First-principles data

formula  space group  functional  V/N [Å^3/atom]  experiment
cubic GaAs  -  MACE-MPA-0 (machine-learned potential)  24  volume = 22.59 Å³/atom (diffraction)
SrZn<sub>2</sub>Ag  P4/mmm  PBEsol  21  -
ordered CdTe<sub>0.5</sub>Se<sub>0.5</sub>  P-4m2  vdW-DF-cx  31  -
SnZnSeTe  R3m  PET-OMAD-S (machine-learned potential)  24  -
ScCd3  P63/mmc  r2SCAN  21  volume = 21.05 Å³/atom (diffraction)
ordered Sn<sub>0.5</sub>Si<sub>0.5</sub>HfO<sub>4</sub>  Pmmm  r2SCAN  11  -
Ta<sub>2</sub>NbGe<sub>6</sub>  C222  PET-MAD-S 1.6 (machine-learned potential)  16  -
Ba<sub>2</sub>MgInSiGe  Cm  r2SCAN  31  -